{"formula": "PbFCl-type CeOBr", "xc": "DFT-PBEsol", "net magnetic moment μ [Bohr magnetons per atom]": 0.33}
{"formula": "Pd5MnP", "sg": "P4/mmm", "case": "at the lattice parameters of MnNi5P", "xc": "AM05", "net magnetic moment μ [Bohr magnetons per atom]": 0.60, "experiment": "unstrained Pd5MnP (anti-CeCoIn5-type tetragonal, P4/mmm): saturation moment per atom = 0.5714 μB (powder, 2 K, isothermal magnetization)"}
{"formula": "FeN2", "sg": "Pnnm", "case": "on the lattice of RuN2", "xc": "SCAN+rVV10", "net magnetic moment μ [Bohr magnetons per atom]": 0.78}
{"formula": "L12 CrPt3", "sg": "Pm-3m", "case": "+0.75% biaxial strain in the (110) plane", "xc": "DFT-PBEsol", "net magnetic moment μ [Bohr magnetons per atom]": 0.66, "experiment": "unstrained CrPt3 (Cu3Au type, Pm-3m): saturation moment per atom = 0.545 μB (0 K, ordered state)"}